Simulation summary

We ran OFR2 on FeGaAl in I4mm (4 GPa) (remark: doubtful: the gap is so narrow that the bands may be crossed or inverted) and found that its calculated E_gap is 0.1 eV.

We ran r2SCAN+D3(BJ) on C7H7ClO4 in P-1 (2 GPa) and found that its calculated lowest direct band-gap energy E_dir is 2.907 eV.

We ran rVV10 on C20H10Cl8O4 in P-1 and found that its crystal density is 1.867 g/cc, its mean distance to the closest neighbouring atom is 1.314 Å, its lattice parameter along the a axis is 5.465 Å, its cell parameter along the b axis is 5.709 Å, its c is 17.72 Å and its d_avg (Cl site to first-shell neighbours) is 1.737 Å.

When Ti3Co2Ni in C2/c (-2.25% axial strain in the [001] direction) is calculated with PBEsol, the cell volume per atom is 13 Å³/atom.

We ran PET-OMat-S (machine-learned potential) on Ge4SO7 in R3 and found that its cell volume per atom is 10 Å³/atom.

We ran LDA on Au5NiSb in P4/mmm and found that its ΔE_f is 0.1 eV atom⁻¹.

We ran MS0 on Mo2WPt6Cu3 in Cmmm (+2% biaxial strain in the (001) plane) and found that its density of states N(E) averaged over approximately E_F ± 0.4 eV is 0.525 states/eV per atom.

We ran HSE06+D3 on CuGaP2Se6 in P-31c (using the AgGaP2Se6 cell parameters) and found that its mean distance to the closest neighbouring atom is 2.296 Å and its average of the 6 shortest interatomic distances from the Cu site is 2.739 Å.

When GaAl3P2Sb2 in Amm2 is calculated with PET-MAD-S 1.6 (machine-learned potential), the incompressibility is 63 GPa.

When PuCo3 in R-3m ((0001) biaxial strain, ε = +1%) is calculated with PET-OMat-S (machine-learned potential), the cell volume per atom is 14 Å³/atom.

We ran SevenNet-l3i5 (machine-learned potential) on double perovskite barium magnesium tungstate and found that its longitudinal wave velocity of the polycrystalline aggregate is 5.485 km/s, its transverse sound velocity v_t of the polycrystalline aggregate is 3.103 km/s and its elastic-constant Debye temperature T_D is 426.8 K.

We ran OFR2 on CuSn2O3 in P4mm and found that its calculated E_gap is 0.0 eV.

In the lab, unstrained Bi2WO6 (Pca21) shows a volume of 13.53 Å³/atom (296 K, diffraction). We ran MACE-MPA-0 (machine-learned potential) on BWO in Aea2 ((100) biaxial strain, ε = -1%) and found that its cell volume per atom is 14 Å³/atom.

We ran rVV10 on SrPdS2O in Cmcm and found that its density of states N(E) averaged over approximately E_F ± 0.2 eV is 0.468 states/eV per atom.

When Si (Fd-3m) is measured, the density is 2.3283 g/cm³ (293 K). When Si (P43212) is measured, a = 5.69, c = 6.77 Å (nanostructure, selected-area electron diffraction). When ST12 silicon is calculated with r2SCAN, the crystal density is 2.544 g/cc, the mean distance to the closest neighbouring atom is 2.368 Å, the lattice parameter along the a axis is 5.665 Å, the c is 6.854 Å and the average of the 4 shortest interatomic distances from the Si site is 2.375 Å.

When In3Al3P2As4 in P3m1 ((0001) biaxial strain, ε = +1.5%) is calculated with HSE06, the effective mass of electrons is 0.09 m_e.

We ran r2SCAN on HfTa3W4 in P4/mmm and found that its crystal density is 17.60 g/cc, its mean distance to the closest neighbouring atom is 2.806 Å, its lattice parameter along the a axis is 4.596 Å, its c is 6.507 Å and its average of the 8 shortest interatomic distances from the W site is 2.816 Å.

When Cd5Mg3Se6Te2 in R3m is calculated with optPBE-vdW (remark: doubtful: the gap is so narrow that the bands may be inverted), the effective mass of electrons is 0.09 m_e.

We ran r2SCAN on BaCaMg4As4 in Cmmm and found that its cell volume per atom is 25 Å³/atom.

When Cd4SnSe2Te3 in R-3m is calculated with r2SCAN, the crystal density is 6.840 g/cc, the mean distance to the closest neighbouring atom is 2.976 Å, the lattice parameter along the a axis is 4.252 Å, the c is 51.60 Å and the average of the 6 shortest interatomic distances from the Cd site is 2.998 Å.

We ran optB88-vdW on V2Pt2Se5Te3 in P3m1 (remark: doubtful: the average over energy may be far from the value at the Fermi level itself, and can even change the other way) and found that its density of states N(E) averaged over approximately E_F ± 0.4 eV is 0.587 states/eV per atom.

When CaZnOTe in P63mc is calculated with PBEsol, the cell volume per atom is 21 Å³/atom.

When Sc3Ni in Cmcm is calculated with r2SCAN, the cell volume per atom is 21 Å³/atom.

When SrIr2O6 in P-31m (+0.75% axial strain in the [0001] direction) is calculated with MACE-MPA-0 (machine-learned potential), the energy relative to the unstrained structure is 0.155 meV atom⁻¹ and the longitudinal stress in uniaxial tension (+) or compression (−) is 0.449 GPa.